Crystal	Symmetry	Case	Theory	Remark	Result	experimental value
W-Cr compound WCr<sub>3</sub>	-	(110) thin film, slab thickness of about 8 Å	HSE06	-	calculated band-gap energy 0.0 eV	-
tin germanide Sn<sub>4</sub>Ge<sub>3</sub>	P1	neutral vacant Ge site (Va<sub>Ge</sub>) (site 1 of 6), 28-site supercell, μ_Sn at the Sn-rich limit	r2SCAN	doubtful: a label or description may not fit the structure that was computed	E<sub>f</sub> 1.6 eV	-
magnesium yttrium aluminum germanide MgYAlGe<sub>2</sub>	P3m1	(11-20) face, d<sub>slab</sub> = 4.2 Å	PBEsol	-	conduction band minimum below the vacuum level 3.6 eV	-
Cs2Tl3Cl5	C2/m	(100) surface, 20.0 Å film	HISS	-	calculated band-gap energy 4.1 eV	-
PbAt<sub>2</sub>	R-3m	two-dimensional (2D) nanosheet, 1L	LDA	-	hole eff. mass (directional harmonic avg.) 0.978 mₑ	-
Ca-Cu-Ga compound Ca<sub>2</sub>Cu<sub>2</sub>Ga	C2/c	(100) face, d<sub>slab</sub> = 13.7 Å	r2SCAN+D3(BJ)	-	surface energy per unit area 1.0 J m⁻²	-
ZrMo<sub>2</sub>Se<sub>4</sub>Te<sub>2</sub>	-	neutral vacant Mo site (Va<sub>Mo</sub>) (next to 3 Se and 3 Te) in a sheet, 27 atoms per supercell, pure elements as reference	r2SCAN	doubtful: it includes the strain energy of another functional's geometry	E<sub>f</sub> 3.2 eV	-
Fe-Pd compound FePd<sub>3</sub>	C2/m	-	HSE06	-	DOS within ~0.4 eV of E<sub>F</sub> 0.398 states/eV per atom; spin polarization near the Fermi level -49.57 %; maximum local spin moment 3.820 Bohr magnetons	FePd3 (phase not stated): ordered moment 3 μB (for Fe)
potassium copper hafnium sulfide KCuHfS<sub>3</sub>	Cmcm	substitutional Nb on the Hf site (Nb<sub>Hf</sub>), site fraction 1/6	PBEsol+DMFT	-	largest long-lived d-shell local moment in the paramagnetic state 0.872 Bohr magnetons; maximum short-time (τ = 0) d-shell moment 1.744 Bohr magnetons	-
V-Co-Cu compound VCo<sub>5</sub>Cu<sub>2</sub>	I4/mmm	-	PBEsol+DMFT	-	largest long-lived d-shell local moment in the paramagnetic state 0.631 Bohr magnetons; maximum short-time (τ = 0) d-shell moment 1.883 Bohr magnetons; QP mass enhancement 1.928	-
ordered Cd<sub>0.5</sub>Mg<sub>0.375</sub>Zn<sub>0.125</sub>S<sub>0.25</sub>Te<sub>0.75</sub>	Cm	-	PBEsol	-	hole eff. mass (directional harmonic avg.) 0.294 mₑ; energy relative to the composition-weighted average of Cd<sub>2</sub>Zn<sub>2</sub>STe<sub>3</sub> and Cd<sub>2</sub>Mg<sub>2</sub>STe<sub>3</sub> in their P3m1 forms -20.61 meV per atom	-
wolframite nickel tungsten oxide	-	substitutional P on the O site (P<sub>O</sub>) (next to 1 Ni and 2 W), site fraction 1/16	r2SCAN	not the ground state	ΔE<sub>sub</sub> 5.5 eV	-
SnPtS<sub>3</sub>Se	C2/m	neutral Pt-on-Sn antisite (Pt<sub>Sn</sub>) (next to 4 S and 2 Se), 48-atom host supercell	r2SCAN	-	calculated largest energy gap near the Fermi level 0.961 eV; calculated highest occupied to lowest unoccupied eigenvalue gap 0.961 eV	-
Ca-Ir-Sn compound CaIrSn<sub>3</sub>	I4mm	(100) face, d<sub>slab</sub> = 4.7 Å	HSE06	doubtful: it includes the strain energy of another functional's geometry	surface energy per unit area 0.7 J m⁻²	-
Pt-Zn compound Pt<sub>3</sub>Zn<sub>2</sub>	R-3m	(10-11) face, d<sub>slab</sub> = 7.3 Å	PBEsol	-	surface energy per unit area 1.9 J m⁻²	-
WMoS2Se2	P2/m	sheet, 3 layers	HISS+SOC	-	calculated lowest direct band-gap energy E<sub>dir</sub> 1.912 eV	WMoS2Se2 (alloy, P63/mmc): optical gap 1.74 eV (nanostructure, UV-Vis absorbance)
Pt-Cu-Al compound Pt<sub>4</sub>Cu<sub>3</sub>Al	C2/m	substitutional Co on the Pt site (Co<sub>Pt</sub>), site fraction 1/16	optPBE-vdW	-	DOS within ~0.4 eV of E<sub>F</sub> 0.508 states/eV per atom; spin polarization near the Fermi level -19.61 %; total magnetic moment per cell 1.764 Bohr magnetons; maximum local spin moment 1.572 Bohr magnetons	-
SnSi<sub>5</sub>C<sub>3</sub>Ge<sub>3</sub>	Pmm2	neutral Sn-on-Si antisite (Sn<sub>Si</sub>) (site 4 of 5), 48-atom host supercell	r2SCAN	-	DOS within ~0.4 eV of E<sub>F</sub> 0.081 states/eV per atom	-
titanium molybdenum carbide Ti<sub>3</sub>MoC<sub>3</sub>	Cmcm	(001) face, d<sub>slab</sub> = 8.6 Å	PBEsol	-	DOS within ~0.2 eV of E<sub>F</sub> 0.302 states/eV per atom	-
vanadium niobium oxide VNbO<sub>4</sub>	P-42<sub>1</sub>m	-	r2SCAN	-	DOS within ~0.4 eV of E<sub>F</sub> 0.184 states/eV per atom; spin polarization near the Fermi level 99.47 %; maximum local spin moment 1.799 Bohr magnetons	-
yttrium scandium selenide YScSe<sub>2</sub>	R-3m	substitutional Te on the Se site (Te<sub>Se</sub>), site fraction 1/14	HSE06	-	ΔE<sub>sub</sub> 1.0 eV	-
magnesium cadmium selenide MgCd<sub>2</sub>Se<sub>3</sub>	Imm2	-	HSE06	-	unit cell dimension a 4.305 angstrom; cell parameter along the b axis 12.89 angstrom; cell length c 6.067 angstrom; density 4.794 g cm⁻³; nearest-neighbor distance averaged over all atoms 2.602 angstrom; shortest interatomic contact 2.572 angstrom	-
calcium rhodium platinum silicide Ca<sub>2</sub>RhPt<sub>3</sub>Si<sub>4</sub>	P-4m2	-	PBEsol	-	DOS within ~0.4 eV of E<sub>F</sub> 0.403 states/eV per atom	-
EuTiO3Cl	-	(100) film, about 9 Å thick, with Se for the outermost O	PBEsol	-	nearest-neighbor distance averaged over all atoms 2.130 angstrom; out-of-plane distance between the outermost atoms 11.13 angstrom; minimum distance d<sub>min</sub> from a substitution site to any atom in the rest of the slab 2.760 angstrom	-
lutetium disilicate	P2<sub>1</sub>/c	neutral vacant Si site (Va<sub>Si</sub>), 44-atom host supercell	r2SCAN+D3(BJ)-ATM	-	total magnetic moment per cell 4 Bohr magnetons; maximum local spin moment 0.896 Bohr magnetons	-
Ag2ZnBr4	P-42m	-	r2SCAN	-	hole eff. mass (directional harmonic avg.) 1.004 mₑ; Hill shear modulus 4.11 GPa; VRH Young's modulus 11.35 GPa; c<sub>11</sub> 20.54 GPa; c<sub>12</sub> 10.47 GPa; c<sub>13</sub> 16.57 GPa	-
ScAs<sub>3</sub>S<sub>6</sub>	P2<sub>1</sub>/m	substitutional Sn on the As site (Sn<sub>As</sub>) (site 1 of 3), site fraction 1/12	r2SCAN	doubtful: the cells may differ in a second way, such as a distortion that only some of them made, so their differences needn't come from the stated change	calculated largest energy gap near the Fermi level 0.708 eV	-
C40 chromium disilicide	P6<sub>2</sub>22	-	PBEsol+DMFT	-	largest long-lived d-shell local moment in the paramagnetic state 0.000 Bohr magnetons; maximum short-time (τ = 0) d-shell moment 1.808 Bohr magnetons	-
ordered Hg<sub>0.25</sub>Zn<sub>0.75</sub>S	Pmn2<sub>1</sub>	substitutional Bi on the S site (Bi<sub>S</sub>) (site 2 of 3), site fraction 1/16	LDA	-	total magnetic moment per cell 0.919 Bohr magnetons; maximum local spin moment 0.364 Bohr magnetons	-
hafnium tantalum niobium oxide Hf<sub>9</sub>TaNb<sub>2</sub>O<sub>3</sub>	P-3m1	-	OFR2	-	calculated band-gap energy 0.0 eV	-
BaNi3Zn2	P6/mmm	neutral Ni-on-Zn antisite, 36-atom cell, from the pure elements	HSE06	doubtful: it includes the strain energy of another functional's geometry	E<sub>f</sub> 0.9 eV	-
Ni-Cu-Ga compound Ni<sub>3</sub>Cu<sub>2</sub>Ga	P-3m1	(10-10) face, d<sub>slab</sub> = 10.3 Å	HSE12s	-	calculated band-gap energy 0.0 eV	-